Simulation summary

Calculations on Fe2CoNi4(11-20) (R3m) (d_slab = 3.7 Å) with PET-OMat-S (machine-learned potential) yield a surface energy of 2.36 J/m^2.
In the lab, ZrSiO4 (I41/amd) shows a band gap of 7.1 eV (estimate from synchrotron-excited luminescence spectra). With B1WC, we obtain for ZrSiO4 (I41/amd) a computed largest energy gap near the Fermi level of 6.231 eV and a computed highest occupied to lowest unoccupied eigenvalue gap of 6.231 eV.
Calculations on neutral antisite Ca on the Al sublattice (Ca_{Al}) in CaZn2Al2 (I4/mmm) (25-atom cell, chemical potentials of the pure elements) with hybrid DFT (HSE06) (remark: doubtful: it includes the strain energy of another functional's geometry) yield a defect formation enthalpy ΔHf of 1.76 eV.
With DFT (r2SCAN), we obtain for Pb replacing In (Pb_{In}) (8-fold site) in La3Zn8In3 (C2/m) (on 1 of 6 sublattice sites) an electronic density of states near the Fermi level (within about 0.4 eV) of 0.470 states/eV per atom.
With hybrid DFT (HSE06), we obtain for Al replacing Ge (Al_{Ge}) (next to 4 Cu and 4 V) in ZrVCu2Ge4 (P4mm) (on 1 of 16 sublattice sites) an electronic density of states near the Fermi level (within about 0.4 eV) of 0.235 states/eV per atom.
With CAM-B3LYP, we obtain for Cu replacing Mg (Cu_{Mg}) in MgLa2SiO6 (R-3) (on 1 of 7 sublattice sites) a computed highest occupied to lowest unoccupied eigenvalue gap of 6.407 eV, a cell spin magnetic moment of 1 μ_B and a largest local spin magnetic moment μ_spin of 0.795 μ_B.
With r²SCAN+rVV10, we obtain for Mo substituting for Ru in Ba3CaRu2O9 (P63/mmc) (1 in 4) (remark: not the ground state; doubtful: it includes the strain energy of another functional's geometry) a substitutional energy of -4.22 eV.
Calculations on a neutral S vacancy (V_{S}) (next to 1 Re and 2 W) in W3ReS4Se4 (Pmm2) (supercell size: 24 atoms) with rVV10 yield a cell spin magnetic moment of 0.000 μ_B and a largest local spin magnetic moment μ_spin of 0.000 μ_B.
With BEEF-vdW, we obtain for SrCa2Mg2Ga2(11-20) (R-3m) (d_slab = 4.8 Å) (remark: doubtful: it includes the strain energy of another functional's geometry) a surface energy of 0.61 J/m^2.
Calculations on a neutral Sb-on-Bi antisite (site 1 of 3) in Bi5Sb7 (Cm) (36-atom cell, Bi-rich) with optB86b-vdW (remark: doubtful: it includes the strain energy of another functional's geometry) yield a defect formation enthalpy ΔHf of -0.02 eV.
With DFT (r2SCAN), we obtain for NiVO4 (C2/c) a largest local spin magnetic moment μ_spin of 0.905 μ_B.
With DFT-PBEsol, we obtain for the (010) surface of InGaAl3As5 (Cm) (8.1 Å film) an ionisation energy of 5.23 eV.
Calculations on Cs2MoOBr5(100) (I4mm) (d_slab = 15.0 Å) with HISS yield a computed E_gap of 3.31 eV.
Calculations on HfTi2Te6 (P-31c) with HSE06+D3(BJ) yield a computed E_gap of 0.00 eV.
With hybrid DFT (HSE06), we obtain for Ba5Sr2Au2 (P-3m1) a computed E_gap of 0.00 eV.
Calculations on RuNi2Cu (P-6m2) with DFT-PBEsol yield a heat of formation of 0.10 eV atom⁻¹.